Simulation summary

Calculations on R-MnO$_2$ (+3% biaxial strain in the (001) plane) with DFT (PBE) yield a longest distance from O to its first shell of neighbours of 1.939 Å and a strain normal to the (001) plane of -3.946 %.
Calculations on WMo3Se4Te4 (Imm2) (+2.25% biaxial strain in the (010) plane, other dimensions held) with rVV10 yield a mean electron effective mass of 0.67 m_e.
With PBE+U, we obtain for Eu2HoTaO6 (P21/c) a lattice constant a of 5.829 Å, a lattice constant b of 5.919 Å, a lattice constant c of 10.11 Å and a β of the conventional cell of 125.0 °.
In the lab, GaGd (Cmcm) shows a = 4.345, b = 11.019, c = 4.108 Å (polycrystal, 295 K, powder X-ray diffraction, on the paper's own axes). Calculations on GaGd (Cmcm) (-0.5% biaxial strain in the (001) plane) with DFT (PBEsol) yield a lattice constant a of 4.238 Å, a lattice constant b of 10.85 Å, a lattice constant c of 4.100 Å, a density of 8.000 g/cm³, a mean distance to the nearest neighbour of 2.813 Å and a shortest distance from Gd to its first shell of neighbours of 3.043 Å.
Calculations on ordered In$_{0.5}$Ga$_{0.5}$P$_{0.5}$Sb$_{0.5}$ (P3m1) (-1.2% biaxial strain in the (0001) plane) with PBE+D3(BJ) yield a volume of 26.6 Å³/atom.
With hybrid DFT (HSE06), we obtain for ordered Si$_{0.5}$Ge$_{0.5}$O$_2$ (P2$_1$) (+3% biaxial strain in the (001) plane, other dimensions held) a computed band gap of 6.05 eV.
With DFT (PBEsol), we obtain for Al$_2$BaB$_2$O$_7$ (R32) (+3% biaxial strain in the (0001) plane) a static dielectric constant of 7.0.
Calculations on SnC5 (P3m1) with DFT (r2SCAN) yield a volume of 8.7 Å³/atom.
With DFT (PBE), we obtain for VWO$_4$ (P2/m) (-0.75% uniaxial strain along [001]) a density of states within about 0.4 eV of the Fermi level of 0.472 states/eV per atom, a largest spin moment on one atom of 1.308 μB, an energy relative to the unstrained cell of 0.366 meV/atom and a uniaxial stress, positive in tension of -1.351 GPa.
With SevenNet-l3i5 (machine-learned potential), we obtain for NiPt$_3$Ge$_2$Si$_2$ (Pm) a volume of 15.3 Å³/atom.
Calculations on PbSn$_2$SeTe$_2$ (P3m1) with PET-OMat-S (machine-learned potential) yield a lowest optical phonon at the zone centre (negative if imaginary) of 32.68 cm⁻¹.
Calculations on Nb$_2$Ta$_2$CN$_3$ (P3m1) (+1.5% biaxial strain in the (0001) plane) with SCAN yield a density of states within about 0.2 eV of the Fermi level of 0.258 states/eV per atom.
With DFT (PBEsol), we obtain for Ti4In2CO (P-3m1) (-0.5% biaxial strain in the (0001) plane) a volume of 14.3 Å³/atom.
With DFT (PBEsol), we obtain for Ni$_2$LuB$_2$C (I4/mmm) (at 2 GPa) a density of states within about 0.2 eV of the Fermi level of 0.488 states/eV per atom.
With DFT (PBE), we obtain for VMo2CrN4 (P-3m1) a volume of 9.4 Å³/atom.
Calculations on beta-AlGaO$_3$ (C2/m) with DFT (PBE) yield a lowest optical phonon at the zone centre (negative if imaginary) of 122.3 cm⁻¹.
As measured, RbBF4 (Pnma) has a formation enthalpy of -1880 kJ/mol. Calculations on RbBF$_4$ (Cmcm) with SevenNet-0+D3(BJ) (machine-learned potential) yield a formation energy of -3.01 eV/atom.
Calculations on Zn$_4$CdMgO$_6$ (Cm) with DFT (PBE) yield a lattice constant a of 5.799 Å, a lattice constant b of 10.05 Å, a lattice constant c of 5.375 Å, a density of 5.242 g/cm³, a mean distance to the nearest neighbour of 2.014 Å and a β of the conventional cell of 90.09 °.
Calculations on ordered Sn$_{0.5}$Ge$_{0.5}$Se$_{0.5}$Te$_{0.5}$ (R3m) (+3% biaxial strain in the (0001) plane) with MACE-MPA-0 (machine-learned potential) yield a volume of 28.9 Å³/atom.
With DFT (PBEsol), we obtain for Ta$_6$ZrC$_7$ (R$\bar{3}$m) (at 4 GPa) a density of states within about 0.4 eV of the Fermi level of 0.292 states/eV per atom.
With DFT (PBE), we obtain for a sheet of BiInSe3 (+3.6% uniaxial strain in its plane, at right angles to a shortest lattice vector) an electron affinity of 5.05 eV.
Calculations on thortveitite-type V$_2$Mn$_2$O$_7$ (-1.5% uniaxial strain along [100]) with SevenNet-0 (machine-learned potential) yield an energy relative to the unstrained cell of 0.309 meV/atom and a uniaxial stress, positive in tension of -0.462 GPa.
With DFT (LDA), we obtain for CsLiPb2Cl6 (P4/mmm) a formation energy of -1.52 eV/atom.
As measured, KInS2 (R-3m) has a = 3.875, c = 21.794 Å (α-NaFeO2 type, normal conditions, quenched high-pressure phase). Calculations on KInS2 (R-3m) with DFT (PBEsol) yield a lattice constant a of 3.877 Å, a lattice constant c of 21.69 Å, a density of 3.847 g/cm³, a mean distance to the nearest neighbour of 2.772 Å, a shortest distance from S to its first shell of neighbours of 2.652 Å and a longest distance from S to its first shell of neighbours of 2.652 Å.